First-principles data

* Al6P5N (space group P31m, No. 157): DFT-PBEsol calculated widest gap near the Fermi level 1.415 eV, calculated gap between filled and empty levels 1.415 eV
* Hf2TiN3 (space group C2/m, No. 12), Cl_N center (site 2 of 2), on 1 of 15 sublattice sites: DFT-PBEsol lattice constant a 5.463 Å, lattice constant b 9.423 Å, lattice constant c 3.179 Å, mean distance from the doped site to its 6 nearest neighbours 2.446 Å, change in volume per atom 3.110 %
* Bi4InSbTe9 (space group P1, No. 1), neutral Vac_Bi center (site 4 of 4), simulation box of 30 atoms: r2SCAN+D3(BJ) calculated widest gap near the Fermi level 0.225 eV, calculated gap between filled and empty levels 0.000 eV
* MgZn3F8 (space group Immm, No. 71): DFT-PBEsol mean distance from Mg to its 6 nearest neighbours 1.999 Å
* alpha-quartz SiO2 (space group P3221), (0001) surface, 10.9 Å film: HSE06@PBE calculated smallest direct gap 5.723 eV; vs experiment: bulk SiO2 (P42/mnm): optical gap 8.75 eV (single crystal, 290 K, optical absorption threshold)
* TaNbP2 (010) surface (space group Cm, No. 8), slab thickness = 8.3 Å: PET-OMat-S (machine-learned potential) surface energy 2.63 J/m2
* ZrTiSe4 (space group P2/m), sheet, 2 layers: DFT (LDA) (remark: doubtful) density of states within about 0.2 eV of the Fermi level 0.186 states/eV per atom
* MnFeTe2 (11-20) surface (space group P-3m1, No. 164), slab thickness = 4.1 Å: DFT-PBE (remark: doubtful) density of states within about 0.2 eV of the Fermi level 1.159 states/eV per atom
* Pt3SeS5, 2D sheet: hybrid DFT (HSE06) (remark: doubtful) electron affinity 4.50 eV
* Si2CGe (space group P3m1, No. 156): DFT-PBE density of states within about 0.4 eV of the Fermi level 0.211 states/eV per atom
* Hf4TiC5 (space group R-3m), neutral C vacancy (site 2 of 3), 40-atom cell, from the pure elements: DFT (r2SCAN) defect formation energy 1.72 eV
* MnCdV2O7 (space group C2, No. 5): LDA+U volume 12.8 Å³/atom
* hexagonal Laves phase CaMg2, Hf_Ca center, on 1 of 12 sublattice sites: DFT-PBEsol (remark: doubtful) substitution energy 1.81 eV
* Pb2SSe (space group P4/mmm): MACE-MPA-0 (machine-learned potential) volume 28.8 Å³/atom
* Sr2Pd4As2BiP (space group P4mm, No. 99): DFT (r2SCAN) volume 20.9 Å³/atom
* Ga2Se3 (gallium sesquiselenide), slab cut parallel to the (010) plane, around 12 Å in thickness: revPBE+D3(BJ) electron affinity 3.92 eV
* AgCu4Al5 (space group Cm, No. 8): DFT (r2SCAN) density of states within about 0.2 eV of the Fermi level 0.206 states/eV per atom
* In4Ga4As3P5 (space group Amm2, No. 38): DFT-PBE hole mass (harmonic mean over directions) 0.075 m_e, energy of mixing from InGaAs2 and InGaP2 in the Amm2 structure 4.687 meV/atom
* Li2GeO3 (lithium metagermanate) (space group Cmc21, No. 36), (110)-oriented surface, slab thickness = 14.3 Å: RPBE electron affinity 2.06 eV
* Hf4TlSn2 (space group Cmmm, No. 65): SCAN (remark: doubtful: it includes the strain energy of another functional's geometry) energy of mixing from Hf4Tl3 and Hf4Sn3 in the P6/mmm structure -7.378 meV/atom
* AlN (space group F-43m), C substituting for N, 1 in 27: r2SCAN+D3(BJ)-ATM net spin moment of the cell 1 μB, largest spin moment on one atom 0.357 μB
* pyrite-type CdSe2 (space group Pa-3), (001) surface, 6.7 Å film: DFT-PBE electron affinity 4.26 eV
* 2H-stannic sulfide, 2D sheet, 3-layer stack: DFT (LDA) electron affinity 5.54 eV; vs experiment: SnS2 (P-3m1): electron affinity 4.16 eV (single crystal, 300 K, slight surface contamination, possible band bending, XPS and IPES)
* In3Ga2P3As2 (space group Imm2, No. 44): PET-MAD-S 1.6 (machine-learned potential) shear modulus (Hill average) 34.86 GPa, Young's modulus (Hill average) 88.73 GPa